First-principles data

When UPt2In [I4/mmm] is calculated with PBEsol+SOC, the electronic DOS in a window of about ±0.4 eV centered on the Fermi energy is 1.479 states/eV per atom, the largest local spin magnetic moment μ_spin is 0.650 μ_B and the largest orbital moment magnitude on any atom is 0.752 μ_B.
When Fe3In2B2 [Cmmm] is calculated with r2SCAN (remark: doubtful: it includes the strain energy of another functional's geometry), the enthalpy of formation is 0.09 eV/atom.
We ran PBEsol on LaGa2 [P6/mmm] (remark: without LO-TO splitting) and found that its top zone-centre optical mode is 246 cm^-1.
When Al6NbTi [Cmme] (at 8 GPa) is calculated with rev-vdW-DF2 (remark: doubtful), the refractive index at a wavelength of 589 nm is 4.436.
When Rb2Na3Br5 [C2/m] is calculated with r2SCAN, the direction-averaged hole mass mh (harmonic mean) is 1.395 m_0.
We ran HSE12 on Cd4SeTe3 [P3m1] (on the lattice of Cd4STe3) and found that its calculated minimum direct band gap is 1.549 eV.
We ran MGGAC on C18H16Cl2N4O2Se2 [P-1] and found that its direction-averaged hole mass mh (harmonic mean) is 5.124 m_0.
When Pt3Cu2Al [Cmmm] is calculated with r2SCAN, the volume is 13.7 Å^3/atom.
We ran PBEsol on Co2Rh [Fd-3m] and found that its unit-cell parameter a is 6.550 Å, its volumetric mass density is 10.44 g/cc and its mean nearest-neighbour distance is 2.449 Å.
When Au5Cu5Sn2 [P2] is calculated with HSEsol, the electronic DOS in a window of about ±0.4 eV centered on the Fermi energy is 0.228 states/eV per atom.
When ZnGaF5 [Immm] is calculated with HSE06, the volume is 12.7 Å^3/atom.
When NV6Zn2 [P4/mmm] is calculated with SevenNet-0 (machine-learned potential), the elastic stiffness constant C44 is 8.58 GPa and the Poisson's ratio νH in the Hill approximation is 0.432.
Experiment gives unstrained O6V2Zn (C2/m) a smallest direct gap of 2.6 eV (powder, diffuse reflectance). We ran r2SCAN on brannerite-type O6V2Zn [C2/m] (+1% uniaxial strain along [001]) and found that its calculated minimum direct band gap is 2.544 eV.
When FNS3 [Pc] is calculated with SOGGA11 (remark: doubtful: it includes the strain energy of another functional's geometry), the enthalpy of formation is 0.07 eV/atom.
When BaPdSe3 [P63/mmc] is calculated with PBEsol, the lowest zone-center optical phonon frequency (negative if imaginary) is -47.95 cm^-1.
When CdO2S12Si4Sr4Zn [P-4] is calculated with r2SCAN, the volume is 23.0 Å^3/atom.
When Ca2Cu2O2S2Zn [I4/mmm] (+3% biaxial strain in the (100) plane) is calculated with r2SCAN, the c lattice constant is 17.59 Å, the volumetric mass density is 4.485 g/cc, the mean nearest-neighbour distance is 2.257 Å, the shortest O–neighbor distance in the first coordination shell is 1.923 Å, the longest O–neighbour distance in the first coordination sphere is 2.018 Å and the perpendicular strain ε⊥ along the (100) normal is -1.867 %.
When Li14N6O3P2 [P-3] (-2.4% biaxial strain in the (0001) plane) is calculated with WC, the calculated minimum direct band gap is 3.965 eV.
When HgGeTe [C2/m] (at 1.5 GPa) is calculated with MS1, the volume is 27.4 Å^3/atom.
When EuSe2 [P4/nmm] (on the lattice of LaSe2) is calculated with HSEsol, the largest local spin magnetic moment μ_spin is 6.499 μ_B.
When C24H28N2O4 [C2/c] is calculated with r2SCAN+rVV10, the average electron effective mass is 1.75 m_0.
We ran HSE06 on AlCo2GaPd2Ti2 [P-4m2] (on the lattice of Mn2Co2Pd2GaAl) and found that its calculated band gap is 0.00 eV.
We ran PBEsol+DMFT on FeGaMnNb [P-43m] (on the lattice of VMnFeGa) (remark: doubtful: a control may not isolate what it is meant to, or may not be quite as described) and found that its long-time d-shell moment in the paramagnet (maximum over sites) is 0.865 μ_B, its largest equal-time local magnetic moment of any d shell is 2.094 μ_B and its quasiparticle mass enhancement 1/Z is 1.700.
We ran r2SCAN on AgAl4IrNi2 [I4mm] and found that its volumetric mass density is 8.182 g/cc, its mean nearest-neighbour distance is 2.533 Å, its unit-cell parameter a is 4.151 Å, its c lattice constant is 12.38 Å and its average Ag-site bond length (14 nearest neighbors) is 2.794 Å.